Simulation summary

With PBEsol, we obtain for RuNb4VN6 (P3m1, trigonal) a theoretical density of 8.379 g/cm^3, an average distance from each atom to its closest neighbor of 2.129 Å, a cell length a of 3.102 Å, a lattice constant c of 14.45 Å and a mean Ru-site bond distance (CN = 6) of 2.116 Å. With rev-vdW-DF2, we obtain for NbWS4 (Cm, monoclinic) a theoretical density of 6.092 g/cm^3, an average distance from each atom to its closest neighbor of 2.427 Å, a cell length a of 12.17 Å, a cell length b of 3.252 Å, a lattice constant c of 5.647 Å and a ∠(a, c) of the conventional cell of 98.94 deg. With PBE, we obtain for HfMoZr2S8 (C2/m, monoclinic) a theoretical density of 4.412 g/cm^3, an average distance from each atom to its closest neighbor of 2.501 Å, a cell length a of 12.17 Å, a cell length b of 7.396 Å, a lattice constant c of 7.108 Å and a ∠(a, c) of the conventional cell of 122.9 deg. In the lab, Si (diamond cubic, Fd-3m) shows a density of 2329 kg/m³, or 2.329 g/cm³ (298 K). With PBEsol, we obtain for Si-XII a theoretical density of 2.629 g/cm^3, an average distance from each atom to its closest neighbor of 2.359 Å, a cell length a of 9.366 Å, a lattice constant c of 5.604 Å and a smallest separation between any silicon atom and another atom of 2.359 Å. Calculations on BaAl2 (P4/nmm) with PBEsol yield a theoretical density of 3.750 g/cm^3, an average distance from each atom to its closest neighbor of 2.975 Å, a cell length a of 4.616 Å and a mean Al-site bond distance (CN = 4) of 2.755 Å. Measurements on HfO2 (P21/c) find a density of 10.3 g/cm³ (monoclinic, powder) and a = 5.117, b = 5.175, c = 5.291 Å (on the paper's own axes). With PBEsol, we obtain for monoclinic HfO2 a theoretical density of 10.20 g/cm^3, an average distance from each atom to its closest neighbor of 2.071 Å, a cell length a of 5.096 Å, a cell length b of 5.177 Å, a lattice constant c of 5.271 Å and a ∠(a, c) of the conventional cell of 99.62 deg. With PBEsol, we obtain for Ba2SnTiO6 (Fm-3m, cubic) (uniaxially strained by -3% along [110]) a theoretical density of 6.777 g/cm^3, an average distance from each atom to its closest neighbor of 2.138 Å, a shortest center-to-vertex distance in the Sn coordination polyhedron of 2.059 Å, a longest Sn bond length in the first coordination shell of 2.097 Å and a mean lateral strain ε_lat of 0.758 %. With PBE, we obtain for TiWSi4 (F222, orthorhombic) a theoretical density of 6.860 g/cm^3, an average distance from each atom to its closest neighbor of 2.515 Å, a cell length a of 4.685 Å, a cell length b of 8.305 Å, a lattice constant c of 8.561 Å and a mean W-site bond distance (CN = 10) of 2.672 Å. With PBEsol, we obtain for IrCo2Ni (P-6m2, hexagonal) a theoretical density of 13.11 g/cm^3, an average distance from each atom to its closest neighbor of 2.474 Å, a cell length a of 2.589 Å, a lattice constant c of 8.048 Å and a mean Ir-site bond distance (CN = 12) of 2.581 Å. In experiments on Hf3N4 (cubic (c-Hf3N4), I-43d), the density is 13.06 g/cm³. Calculations on Hf3N4 (I-43d) with PBEsol yield a theoretical density of 9.190 g/cm^3, an average distance from each atom to its closest neighbor of 2.049 Å, a cell length a of 7.533 Å and a mean Hf-site bond distance (CN = 4) of 2.049 Å. With PBE, we obtain for Ti3SiO8 (Cmmm) a theoretical density of 4.149 g/cm^3, an average distance from each atom to its closest neighbor of 1.874 Å, a cell length a of 6.408 Å, a cell length b of 6.428 Å, a lattice constant c of 5.823 Å and a mean Ti-site bond distance (CN = 6) of 1.970 Å. With PBE, we obtain for Y3Sc2GaN6 (P3m1) a theoretical density of 5.518 g/cm^3, an average distance from each atom to its closest neighbor of 2.320 Å, a cell length a of 3.328 Å, a lattice constant c of 16.01 Å and a mean Ga-site bond distance (CN = 6) of 2.251 Å.